In the lab, K2ZrO3 (Pnma) shows a volume of 18.20 Å³/atom (diffraction). r2SCAN gives K2ZrO3 in Cmmm a volume of 16.0 Å³ per atom.
optPBE-vdW predicts that Zr$_4$V$_3$CrGe$_4$ in C2/m (pressure: 10 GPa) has a volume of 16.0 Å³ per atom.
HSE06 predicts that LaPdAg$_2$ in R3m has a volume of 22.8 Å³ per atom.
HSE06 gives ordered CuIn$_{0.5}$Ga$_{0.5}$Se$_2$ in I$\bar{4}$ a volume of 23.5 Å³ per atom.
As measured, ScS (Fm-3m) has a volume of 17.23 Å³/atom (diffraction). r2SCAN gives rock-salt scandium monosulfide a volume of 17.7 Å³ per atom.
MACE-MPA-0 (machine-learned potential) gives ordered In$_{0.75}$Al$_{0.25}$P$_{0.25}$As$_{0.75}$ in R3m (+1.5% uniaxial strain parallel to [1$\bar{1}$00]) a volume of 27.3 Å³ per atom.
PET-MAD-S 1.6 (machine-learned potential) gives Ga$_2$C in P$\bar{3}$m1 a volume of 13.0 Å³ per atom.
MACE-MPA-0 (machine-learned potential) predicts that Ag$_2$GeTeO$_6$ in R3 has a volume of 13.5 Å³ per atom.
optB88-vdW predicts that ordered Zr$_{0.5}$Ti$_{0.5}$Si in Amm2 has a volume of 16.6 Å³ per atom.
When unstrained AgInSe2 (I-42d) is measured, the volume is 27.27 Å³/atom (diffraction). LDA gives chalcopyrite silver indium selenide in I$\bar{4}$2d (-4.5% uniaxial strain parallel to [110]) a volume of 26.3 Å³ per atom.
rVV10 predicts that SnWS$_4$ in P1 has a volume of 21.9 Å³ per atom.
Experimentally, unstrained ZnMoO4 (P-1) has a volume of 14.27 Å³/atom (diffraction). PET-OMAD-S (machine-learned potential) predicts that zinc molybdate in P2$_1$/c (-1.5% (001) biaxial strain) has a volume of 25.6 Å³ per atom.
SCAN+rVV10 predicts that lithium azide in R$\bar{3}$m has a volume of 10.5 Å³ per atom.
OFR2 gives Nb2GaC in R3m a volume of 14.2 Å³ per atom.
MACE-MPA-0 (machine-learned potential) predicts that Pt$_5$Zn in C2/m has a volume of 15.3 Å³ per atom.
r²SCAN-L gives B$_2$NP in I$\bar{4}$2d a volume of 8.6 Å³ per atom.
HSE06 predicts that Ca$_3$MoO$_6$ in R$\bar{3}$ has a volume of 13.8 Å³ per atom.
PET-OMat-S (machine-learned potential) predicts that barium metatantalate in P$\bar{3}$1m (+1.6% (0001) biaxial strain) has a volume of 16.4 Å³ per atom.
CHGNet 0.3.0 (machine-learned potential) predicts that TaMo$_5$ in P2/m has a volume of 16.2 Å³ per atom.
PBEsol gives LaAu$_2$ZnGa$_2$ in P$\bar{3}$m1 a volume of 19.5 Å³ per atom.
When YAg2In (Fm-3m) is measured, the volume is 20.66 Å³/atom (diffraction). OFR2 gives Heusler YAg$_2$In a volume of 20.5 Å³ per atom.
PET-MAD-S 1.6 (machine-learned potential) gives BaCd2AgGe in I4mm a volume of 25.2 Å³ per atom.
BLYP predicts that Rb2PbZnF6 in Fm-3m (at 2.5 GPa) has a volume of 18.0 Å³ per atom.
r²SCAN+D3(BJ) gives AsS2 in C2/m a volume of 21.4 Å³ per atom.